Calculated properties

1. NaCl-type ScS: GGA-PBE lattice parameter a 5.217 Å, density ρ 3.603 g/cm³, mean nearest-neighbour distance 2.608 Å, mean Sc–neighbor distance (6 nearest neighbors) 2.608 Å; vs experimental value: a = 5.166 Å (diffraction), density 3.66 g/cm³ (x-ray)